[DFT (r2SCAN)] W3Fe (space group Fm-3m) (remark: not the ground state): V/N = 15.0 A^3/atom
[DFT-LDA] CaAl4As4Se (space group R3m): formation energy per atom = -0.66 eV/atom
[hybrid DFT (HSE06)] Zn6S5Se (space group P31m): calculated lowest direct band-gap energy E_dir = 3.257 eV
[DFT (PBEsol)] Cd₂ZnS₃ (space group P3m1, #156): lowest zone-center optical phonon frequency (negative if imaginary) = 37.96 cm^-1, average lattice thermal conductivity at 300 K = 8.778 W/(m·K), 300 K lattice thermal conductivity (LTC) transverse to the c axis = 8.690 W/(m·K), c-axis κ_lat at 300 K = 8.952 W/(m·K), mean κ_lat of the monoisotopic crystal at T = 300 K = 9.147 W/(m·K)
[DFT (r2SCAN)] Ag₂Al₂STeSe₂ (space group C2, #5), +0.5% isotropic strain within the (001) plane: calculated band gap = 1.81 eV
[GLLB-SC] ScBiS3 (space group R3c), -0.8% uniaxial strain along [1-100]: calculated band gap = 3.02 eV
[DFT (PBEsol)] tetragonal Fe₂B: DOS near EF (about ±0.2 eV) = 0.834 states/eV per atom, spin polarization near the Fermi level = -9.79 %, maximum site-projected spin moment = 1.697 Bohr magnetons [measured: ordered moment 1.9 μB (tetragonal CuAl2-type, for Fe)]
[HISS] Sr₃AsBr₃ (space group Pm3̄m, #221): electron effective mass m* = 0.40 mₑ
[DFT (r2SCAN)] CoAuIn3 (space group P3m1): formation energy per atom = -0.05 eV/atom
[hybrid DFT (HSE06)] Ti2GaN (space group R-3m): V/N = 12.8 A^3/atom
[PET-OMAD-S (machine-learned potential)] LiAgIn2Te4 (space group I-4): C44 = 18.53 GPa, ν_VRH = 0.314, longitudinal acoustic velocity (polycrystalline average) = 3.083 km/s, shear sound speed (polycrystalline) = 1.605 km/s, Debye temperature from elastic constants = 167.2 K
[GW (G₀W₀@r2SCAN)] ordered In₀.₇₅Ga₀.₂₅Se (space group R3m, #160), +1.5% isotropic strain within the (0001) plane: calculated lowest direct band-gap energy E_dir = 0.936 eV
[hybrid DFT (HSE06)] orthorhombic WP, +3% isotropic strain within the (001) plane (remark: without LO-TO splitting): highest Γ-point phonon frequency = 424 cm^-1
[hybrid DFT (HSE06)] Ca₂PtAuP₂ (space group P6̄m2, #187), +1.5% isotropic strain within the (001) plane: calculated band gap = 0.00 eV
[DFT (PBEsol)] CsAgPdO₂ (space group C2/m, #12): formation energy per atom = -0.46 eV/atom
[mBJ] ordered Ge₀.₁₂₅Si₀.₈₇₅C (space group F4̄3m, #216): harmonic average of the effective mass of holes over crystal directions = 0.503 mₑ
[PET-MAD-S 1.6+D3(BJ) (machine-learned potential)] KGaSi (space group P6₃/mmc, #194) (remark: without LO-TO splitting): highest Γ-point phonon frequency = 375 cm^-1
[r2SCAN+D3(BJ)] IrSnSe₄ (space group C2/m, #12), +1.6% biaxial strain in (100), no Poisson relaxation: DOS near EF (about ±0.2 eV) = 0.649 states/eV per atom, E_strained − E_unstrained = 6.231 meV/atom, average in-plane stress (tensile positive) = 2.612 GPa
[DFT (r2SCAN)] Ru₃CdSiGe (space group I4/mmm, #139): DOS near EF (about ±0.4 eV) = 0.607 states/eV per atom, modulus of rigidity (Hill average) = 76.55 GPa, modulus of elasticity (Hill average) = 203.8 GPa, C11 = 332.6 GPa, C12 = 169.0 GPa, C13 = 135.8 GPa
[MACE-MPA-0 (machine-learned potential)] Ag₂PbGeCl₆ (space group R3, #146): V/N = 28.9 A^3/atom
[DFT-LDA] LiIrSe₂ (space group R3̄m, #166), +3% isotropic strain within the (112̄0) plane: calculated band gap = 0.56 eV
[DFT (r2SCAN)] Al₄CO₄ (space group Cmc2₁, #36), -0.5% isotropic strain within the (001) plane: longest C–X distance (X = first-shell neighbor) = 1.951 Å, (001) out-of-plane strain = 0.431 %
[vdW-DF-C09] Sr₂Hg₂PAs (space group P6̄m2, #187) (remark: without LO-TO splitting): highest Γ-point phonon frequency = 172 cm^-1
[PET-MAD-S 1.6 (machine-learned potential)] Al₄PAs₂Sb (space group R3m, #160), uniaxial [0001] strain of +2%: V/N = 24.1 A^3/atom
[DFT (r2SCAN)] BeZnSeTe (space group R3m), +3% uniaxial strain along [1-100]: average transverse strain = -0.694 %
[AM05] ScIn₂N₃ (space group Imm2, #44): calculated band gap = 1.13 eV
[DFT (r2SCAN)] Mg4ZnCdS6 (space group C2/m), at 20 GPa: unit-cell edge length a = 18.11 Å, b = 3.494 Å, cell length c = 6.065 Å, density = 4.290 g cm⁻³, average nearest-neighbour interatomic distance = 2.455 Å, distance from zinc to the closest atom in its first coordination shell = 2.442 Å
[r2SCAN-L] K₂NaAg₃Sb₂ (space group R3̄m, #166): V/N = 30.3 A^3/atom
[DFT-LDA] CsCl-type PdIn, uniaxial [110] strain of +1.6%: lowest zone-center optical phonon frequency (negative if imaginary) = 140.7 cm^-1
[DFT (PBEsol)] Au₃Cu₂ (space group C2/m, #12): calculated band gap = 0.00 eV
[DD-PBE0+SOC] CaZn2Ga2N4 (space group Cm): calculated band gap = 2.17 eV
[DFT (r2SCAN)] ordered Ba₀.₂Ca₀.₈O (space group C2/m, #12): density = 4.103 g cm⁻³, average nearest-neighbour interatomic distance = 2.362 Å, unit-cell edge length a = 11.62 Å, b = 3.479 Å, cell length c = 8.680 Å, β (conventional cell) = 119.4 degrees